Simulation summary

formula & space group & case & measured & functional & remark & result \\
\hline
trigonal Ta2NbWC4 & P3m1 & Zr-on-Ta substitution (site 2 of 2), substitution level 1/8 & - & SevenNet-l3i5 (machine-learned potential) & - & energy of substitution -0.52 eV \\
GeC & P63/mmc & sheet, 2 layers & - & rev-vdW-DF2 & - & calculated Eg^dir 1.127 eV \\
rhombohedral MgGeN2 (magnesium germanium nitride) & R-3m & S-on-N substitution, substitution level 1/14 & - & SevenNet-l3i5 (machine-learned potential) & - & energy of substitution 1.49 eV \\
tetragonal TiCoNiAl & P4mm & (110)-oriented surface, slab thickness = 4.1 Å & - & DFT-PBE & - & near-Fermi-level density of states (DOS, window half-width ≈ 0.2 eV) 0.800 states/eV per atom \\
tetragonal Ba4Hf2Zr2S11O & I4/mmm & - & - & DFT-PBE & doubtful & hole effective mass (harmonic mean over directions) 0.622 m_0 \\
Zr2TiN3 & P2/m & Nb substituting for Zr (site 2 of 3), 25% Nb & - & rSCAN & - & near-Fermi-level density of states (DOS, window half-width ≈ 0.4 eV) 0.393 states/eV per atom \\
SrCaTi2O6 & - & (100)-oriented slab, ~8 Å thick & - & PBE0+D3(BJ) & - & calculated bandgap energy 4.69 eV \\
tetragonal YScV2Si4S4 & I4mm & - & - & SevenNet-0 (machine-learned potential) & - & maximum zone-centre vibrational frequency of the computational cell 320.8 cm⁻¹; alloy formation enthalpy from the P4mm parent compounds ScVSi2S2 and YVSi2S2 20.90 meV per atom \\
α-tantalum hemicarbide & P-3m1 & neutral C vacancy, C-rich chemical potentials, 27 atoms per supercell, biaxial ε∥ = -1.5% in (0001) & - & DFT-PBE & doubtful: it includes the strain energy of another functional's geometry & formation energy 2.98 eV \\
orthorhombic palladium disulfide & Pbca & - & a = 5.46, b = 5.541, c = 7.531 Å (diffraction, on the paper's own axes), density 4.71 g/cm³ (orthorhombic) & rev-vdW-DF2 & - & a-axis length 5.524 Å; unit cell dimension b 5.601 Å; cell parameter along the c axis 7.404 Å; ρ 4.945 g/cm3; nearest-neighbor distance averaged over all atoms 2.189 Å; average spacing between neighboring layers 3.702 Å \\
Cu6SeS5 & P3m1 & neutral Cu vacancy (site 6 of 6), 36-atom cell, from the pure elements & - & DFT-PBE & - & formation energy 0.81 eV \\
monoclinic Cd6Te5Se & Cm & - & - & DFT-PBEsol & - & ρ 5.802 g/cm3; nearest-neighbor distance averaged over all atoms 2.753 Å; a-axis length 16.82 Å; unit cell dimension b 4.544 Å; cell parameter along the c axis 10.82 Å; β angle of the conventional unit cell 105.6 deg \\